Compound & Space group & Case & observed & Theory & Remark & Result \\
\hline
In$_{5}$GaN$_{6}$ & P3m1 & - & - & DFT (LDA) & - & theoretical energy gap 0.00 eV \\
InGaAlP$_{3}$ & P6$_{3}$mc & - & - & DFT-PBEsol & doubtful & one-third of the trace of the high-frequency dielectric tensor 9.868; long-wavelength refractive index n$_{∞}$ averaged over polarisation directions 3.141 \\
Zr$_{2}$As & I4/mmm & - & - & DFT (LDA) & - & electronic DOS in a window of about ±0.2 eV centered on the Fermi energy 0.625 states/eV per atom \\
lead hafnate & P2$_{1}$/m & - & - & DFT-PBEsol & - & Debye temperature (elastic) 308.1 K \\
Cd$_{2}$Hg$_{2}$S$_{3}$Te & Pc & - & - & TM & - & electron band mass 0.05 m_0 \\
KGeP & P63mc & - & - & DFT (r2SCAN) & - & theoretical lowest direct bandgap 1.225 eV \\
Ca$_{2}$ZrMnO$_{6}$ & Fm-3m & - & - & DFT (r2SCAN) & not the ground state; doubtful & electron band mass 0.71 m_0 \\
Ti5Ru & Cmmm & +3% uniaxial strain along [100], other dimensions held & - & CHGNet 0.3.0 (machine-learned potential) & doubtful: it relaxed to a cell whose proportions differ from the given one's by over 8%; without LO-TO splitting & highest phonon wavenumber at q = 0 (without LO–TO splitting) 189 cm⁻¹ \\
zinc-blende SiGe & F-43m & +2% biaxial strain in the (110) plane & - & SevenNet-0 (machine-learned potential) & - & mean atomic volume 22.4 Å³/atom \\
BaMnWO$_{6}$ & P312 & - & - & hybrid DFT (HSE06) & - & magnetization M 0.33 μB per atom \\
CrB-type scandium monosilicide & Cmcm & - & - & DFT (LDA) & without LO-TO splitting & highest phonon wavenumber at q = 0 (without LO–TO splitting) 401 cm⁻¹ \\
ZnTe & F-43m & - & volume = 28.22 Å³/atom (diffraction) & DFT (r2SCAN) & - & mean atomic volume 28.5 Å³/atom \\
half-Heusler TiPtGe & F-43m & uniaxially strained by +2% along [001] & - & DSH & - & theoretical lowest direct bandgap 2.387 eV \\
rock-salt CdS & Fm-3m & -0.5% biaxial strain in the (110) plane & unstrained CdS (F-43m): volume = 24.81 Å³/atom (diffraction) & DFT-PBEsol & - & mean atomic volume 19.6 Å³/atom \\
MgYSn2 & P4/mmm & +0.75% shear strain between [001] and [110] & - & PET-OMat-S (machine-learned potential) & - & strain energy 0.110 meV/atom; shearing stress (τ) 0.183 GPa \\
Mo$_{4}$RhPt$_{3}$ & Amm2 & - & - & HSE03+SOC & - & mean atomic volume 14.7 Å³/atom \\
YCu$_{2}$Al & R-3m & - & - & DFT-PBEsol & - & room-temperature resistivity 14.4 μΩ·cm \\
Fe$_{5}$Sn & Cmmm & - & - & DFT (r2SCAN) & without LO-TO splitting & highest phonon wavenumber at q = 0 (without LO–TO splitting) 302 cm⁻¹ \\
Y$_{3}$Sc$_{2}$Al$_{2}$N$_{7}$ & I4/mmm & - & - & HSE12s & - & mean atomic volume 12.1 Å³/atom \\
ZnC4H4S4 & C2 & - & - & DFT-PBEsol & doubtful & electron band mass 1.74 m_0 \\
BaAgSnSb & Cmcm & - & - & MACE-MPA-0 (machine-learned potential) & - & lowest zone-center optical phonon frequency (negative if imaginary) 24.31 cm⁻¹ \\
ZrHf$_{3}$C$_{4}$ & Pmmm & - & - & DFT-PBEsol & - & mean atomic volume 12.3 Å³/atom \\
La$_{2}$ZnGe & Fm-3m & - & - & HISS+SOC & - & theoretical energy gap 0.00 eV \\
Al$_{2}$B$_{3}$N$_{5}$ & I-4m2 & P = 2 GPa & - & DFT-PBEsol & - & mean atomic volume 7.5 Å³/atom \\
Sr$_{2}$SiGeO$_{6}$ & P2$_{1}$ & - & - & PBEsol+D3(BJ) & doubtful: it includes the strain energy of another functional's geometry & E$_{f}$ -2.71 eV/atom \\
Al4PAsSb2 & R3m & - & - & HISS & - & theoretical energy gap 1.44 eV \\
RbInS$_{2}$ & I-4m2 & - & - & PET-OMAD-S (machine-learned potential) & - & incompressibility 34 GPa \\
NiPtF$_{6}$ & R-3 & - & - & B1WC & - & maximum site-projected spin moment 1.758 μ_B \\
Ca$_{5}$OSe$_{4}$ & I-4m2 & in the unit cell of Cd$_{5}$OSe$_{4}$ & - & DFT (r2SCAN) & - & lowest zone-center optical phonon frequency (negative if imaginary) -39.34 cm⁻¹ \\
Co$_{2}$AlSi & Fm-3m & (110) plane strained biaxially by -0.8% & - & vdW-DF2 & - & lowest zone-center optical phonon frequency (negative if imaginary) 207.1 cm⁻¹ \\
BaMg2CdGa & I4mm & - & - & PET-MAD-S 1.6 (machine-learned potential) & - & lowest zone-center optical phonon frequency (negative if imaginary) 72.25 cm⁻¹ \\
tilasite (CaMgAsO$_{4}$F) & - & P = 12 GPa & - & DFT (r2SCAN) & without LO-TO splitting & highest phonon wavenumber at q = 0 (without LO–TO splitting) 921 cm⁻¹ \\